First-principles data

We ran r²SCAN on Hf₃B₄N in P6₃/mmc, no. 194 and found that its modulus of elasticity in shear is 222 GPa and its modulus of elasticity is 520 GPa.
When the (1 0 1) face of Li₂TaO₃ (lithium tantalum oxide) in Immm, no. 71 is calculated with r²SCAN, the surface energy per unit area is 0.99 J/m^2.
We ran HSE on CdCN₂ in R3̄m, no. 166 and found that its calculated smallest valence-to-conduction band separation at the same k-point is 3.75 eV.
We ran derived from HSE06, and from the study of doping limits (r2SCAN, against HSE06's band edges) on Sr₂ZnO₃ (strontium zinc oxide) in C2/c, no. 15 and found that its doping-limit window width is 3.14 eV.
We ran r²SCAN on the (111) surface of IrPd12Pt12Cu7 in P4/mmm (remark: on the IrPd6Pt6Cu3 side of (111), O next to Ir, H to Cu, Pd and Pt) and found that its r2SCAN dissociative adsorption energy of H₂O (adjacent fragments) is -0.47 eV.
When the (0 0 1) face of La₅RuS₄ (lanthanum ruthenium sulfide) in I4/m, no. 87 is calculated with RPBE, the DFT (RPBE) adsorption energy for N* is -1.13 eV.
We ran r2SCAN+rVV10 on the (202̄5) face of AgAu₃Bi₂ intermetallic in R3̄m, no. 166 and found that its WF is 4.50 eV.
We ran r²SCAN on 15R-SiC in R3m, no. 160 and found that its density is 3.22 g cm⁻³, its E_hull (compound itself excluded from the hull) is -299 meV atom⁻¹ and its cohesive energy is 6.44 eV/atom. In the lab, it shows a density of 3.21 g/cm³ (15R). In the lab, SiC (phase not stated) shows a cohesive energy of 6.34 eV per atom (bulk 3D crystal).
When the (1 1 2) face of TiGaAlGe (titanium gallium aluminum germanide) in P4/nmm, no. 129 is calculated with LDA, the surface energy per unit area is 1.15 J/m^2.
When B3C3N2 in P-6m2 is calculated with HSE, the calculated E_gap is 1.62 eV.
We ran GW (G0W0 from r2SCAN) on KErS₂ (potassium erbium sulfide) in R3̄m, no. 166 (start: r²SCAN) (remark: 4f levels left out) and found that its calculated E_gap is 4.16 eV.
When Sr₃Pd₃AlH₁₂ (strontium palladium aluminum hydride) in R3̄m, no. 166 is calculated with r²SCAN, the modulus of elasticity in shear is 31 GPa and the modulus of elasticity is 81 GPa.
We ran HSE on Be₉Sc₂N₈ (beryllium scandium nitride) in P6₃/mmc, no. 194 and found that its calculated smallest valence-to-conduction band separation at the same k-point is 3.64 eV.
When Mo₂N (molybdenum nitride) in C2/m, no. 12 is calculated with r²SCAN, the modulus of elasticity in shear is 149 GPa and the modulus of elasticity is 386 GPa. In experiments on Mo2N (fcc, Fm-3m), the Young's modulus is 401 GPa (film, nanoindentation).
When the (012) surface of LaBi2Cu3O3Se3 in Pmmn is calculated with r²SCAN, the ionization potential is 3.85 eV.
We ran r²SCAN on Hf₃N₄ (hafnium nitride) in Cmcm, no. 63 and found that its bulk modulus is 250 GPa. Measurements on Hf3N4 (I-43d) find a bulk modulus of 227 GPa (powder, compression measurements).
When Ba₃Ge₂Si₂Te in P2₁/m, no. 11 is calculated with r2SCAN+rVV10, the V/N is 34.0 Å³/atom.
When the (11-28) surface of HfWC2 in P63/mmc is calculated with r²SCAN, the WF is 3.75 eV.
When Cs₂ZnTiSe₄ (cesium zinc titanium selenide) in Fddd, no. 70 is calculated with r2SCAN+rVV10, the calculated E_gap is 2.11 eV.
We ran r²SCAN on the (11-1) surface of CuGaSi2O6 in C2/c and found that its surface energy per unit area is 0.66 J/m^2.
When the (1 0 0) face of NdMgNi₄ intermetallic in F4̄3m, no. 216 is calculated with r²SCAN, the surface energy per unit area is 1.65 J/m^2.
We ran r2SCAN+rVV10 on alpha-Mg₃As₂ and found that its E_form is -0.78 eV/atom. Experiment gives it a formation enthalpy of -421 kJ/mol (cubic).
When Ga₉As₈N in P1, no. 1 is calculated with HSE, the calculated energy gap including spin-orbit interaction is 0.67 eV.
We ran r2SCANh on SrTiO3 in C2/m and found that its V/N is 14.1 Å³/atom. When SrTiO3 (Pm-3m) is measured, the volume is 11.91 Å³/atom (diffraction).
When tetragonal SrWO₄ is calculated with r2SCAN+rVV10, the density is 6.44 g cm⁻³, the E_hull (compound itself excluded from the hull) is -106 meV atom⁻¹ and the cohesive energy is 6.55 eV/atom. When it is measured, the density is 6.354 g/cm³ (scheelite).
When BeV₂O₆ (beryllium vanadium oxide) in P4₃2₁2, no. 96 is calculated with r2SCAN+U, the density is 2.21 g cm⁻³ and the E_hull (compound itself excluded from the hull) is 19 meV atom⁻¹.
We ran r2SCAN+rVV10 on NaFe₂(AsO₄)(SO₄)₂ in P1̄, no. 2 and found that its largest site-resolved magnetic moment is 3.87 Bohr magnetons, its J_s is 0.00 T and its energy advantage of parallel spin alignment over the best alternative arrangement is -32 meV per magnetic atom.
We ran r2SCAN+rVV10 on CsSc₆Sb₂Te₇ in P3̄1m, no. 162 and found that its E_form is -1.31 eV/atom.
When the He interstitial in Sc₄C₃ (scandium carbide) in I4̄3d, no. 220 is calculated with r²SCAN, the binding energy (BE) of one additional He atom is -2.48 eV, the excess volume of the cell with one added He atom over the pristine cell is 7.3 Å^3 and the change in total magnetization of the cell upon insertion of one He atom is 0.00 Bohr magnetons.
When wurtzite AlP in P63mc is calculated with the study of doping limits (r2SCAN+rVV10, against HSE06's band edges), the E_pin(p-type) − E_VBM is -0.32 eV and the n-type Fermi-level pinning position below the conduction band edge is -0.52 eV.
When the (110) surface of Ni4GeAs in Pnma (no spin) is calculated with r²SCAN, the WF is 4.82 eV.
We ran r²SCAN on MgSc8In22TcS48 in R3 and found that its modulus of elasticity in shear is 29 GPa and its modulus of elasticity is 79 GPa.